Computed values

| crystal | symmetry | system | method | computed electronic band gap [eV] | expt. |
|---|---|---|---|---|---|
| CdCaPCl | P-6m2 | - | DFT-PBE | 0.33 | - |
| Al1 Cl1 O1 | Pmmn, orthorhombic | 2D sheet, 2-layer-thick film | DFT (LDA) | 5.74 | - |
| clinocervantite (SbO2) | - | - | DFT-HSE06 | 3.46 | SbO2 (Pna21): band gap 3.26 eV (powder, UV-vis absorption at room temperature) |
| O2 Si1 | P6_222, hexagonal | - | WC | 5.72 | O2 Si1 (phase not stated): band gap 9.0 eV (300 K) |
| indium gallium aluminum nitride InGaAl2N4 | Pm, monoclinic | - | DFT-PBEsol | 1.82 | - |
| indium aluminum oxide InAl3O6 | R3, rhombohedral | - | DFT-HSE06 | 5.46 | - |
| hafnon (HfSiO4) | - | (110) slab, slab thickness = 7.0 Å | DFT (LDA) | 4.15 | bulk HfSiO4 (amorphous): band gap 6.0 eV |
| Ga2PSb | P3m1 | (11-20) surface, 4.1 Å film | DFT-PBEsol | 1.49 | - |
| PbSnO2 | P4mm | sheet, 3 layers | DFT-HSE06 | 0.31 | - |
| tantalum vanadium carbide Ta2VC3 | Immm, orthorhombic | (001) slab, slab thickness = 18.3 Å | DFT (LDA) | 0.00 | - |
| zinc-blende AlP | - | - | GW (G0W0 from PBEsol) | 2.24 | band gap 2.42 eV (298 K) |
| Hf3C2N | Immm | - | DFT (LDA) | 0.00 | - |